DFT results

[r2SCAN] PrGa (Cmcm): cell volume per atom = 27.0 Å³ per atom; vs experiment: volume = 26.45 Å³/atom (diffraction)
[r2SCAN] Sr3Th3UN8 (R-3m): cell volume per atom = 18.7 Å³ per atom
[r2SCAN] BaSrPdO3 (Imm2): cell volume per atom = 16.3 Å³ per atom
[r2SCAN] TiIrPdCu (F-43m): cell volume per atom = 14.0 Å³ per atom